DFT results

Crystal & Symmetry & System & Functional & Remark & Result & experiment \\
\hline
8H-SiC & P6_3mc & -0.75% (0001) biaxial strain & Tersoff (force field) & - & strain energy per atom 2.181 meV atom⁻¹; half-trace of the in-plane stress tensor (compression negative) -4.567 GPa & - \\
trigonal ScAl5N6 & P3m1 & - & HSE06 & - & theoretical energy band gap 4.34 eV & - \\
TcN & Pm-3m & at 3 GPa & PBEsol & - & DOS within ~0.2 eV of EF 0.631 states/eV per atom & - \\
trigonal Al2InGa3N3As3 & P31m & - & r2SCAN & - & DOS within ~0.4 eV of EF 0.161 states/eV per atom & - \\
tetragonal AgIn & P4/mmm & +2.4% (001) biaxial strain & PW91 & - & DOS within ~0.2 eV of EF 0.349 states/eV per atom; mean Fermi velocity ⟨vF⟩ 11.51 10⁵ m/s & - \\
orthorhombic Hf3CoPd2Ge3 & Amm2 & shear strain of +1.5% between the [010] and [100] directions & r2SCAN & - & DOS within ~0.2 eV of EF 0.554 states/eV per atom & - \\
BaPb3 & R-3m & +1% uniaxial strain along [0001] & PET-MAD-S 1.6 (machine-learned potential) & - & mean atomic volume 34.5 Å^3/atom & - \\
RuCoSi4 & R-3m & at 3 GPa & PBE & - & unit cell dimension a 3.734 Å; lattice parameter c 20.47 Å; theoretical density 5.489 g cm⁻³; average nearest-neighbor distance ⟨dNN⟩ 2.311 Å; distance from cobalt to the closest atom in its first coordination shell 2.260 Å; longest Co–neighbour distance in the first coordination sphere 2.321 Å & - \\
NbO2 & - & 2D form, in-plane εxx = εyy = -0.5% & PBE & - & average nearest-neighbor distance ⟨dNN⟩ 2.077 Å; thickness t measured between outermost atomic centres 2.360 Å; distance from niobium to the closest atom in its first coordination shell 2.077 Å; longest Nb–neighbour distance in the first coordination sphere 2.077 Å & - \\
Zr3GeO8 & R-3m & - & SevenNet-0 (machine-learned potential) & - & min. optical phonon freq. at Γ (imag. as negative) -172.4 cm⁻¹ & - \\
monoclinic PdPtS2 & C2/m & - & PBE+D3(BJ) & - & ΔHf -0.26 eV/atom & - \\
orthorhombic InBN2 & Pmn2_1 & - & PBEsol & - & electron effective mass 0.32 m_0 & - \\
ilmenite-type MnSnO3 & R-3 & - & LAK & - & maximum site-projected spin moment 4.519 μB & - \\
TiMoSi4 & Amm2 & +1.2% biaxial strain in the (100) plane & PBEsol & - & DOS within ~0.2 eV of EF 0.599 states/eV per atom; strain energy per atom 1.890 meV atom⁻¹; half-trace of the in-plane stress tensor (compression negative) 2.063 GPa & - \\
PdNi7Si8 & Cm & - & GFN1-xTB (tight binding) & doubtful: it relaxed to a cell whose proportions differ from the given one's by over 8%; without LO-TO splitting & top zone-centre optical mode 313 cm⁻¹ & - \\
villiaumite (NaF) & - & +2% [110] uniaxial strain & vdW-DF-cx & without LO-TO splitting & top zone-centre optical mode 247 cm⁻¹ & unstrained NaF (Fm-3m): highest zone-centre phonon = 250.5 cm⁻¹ \\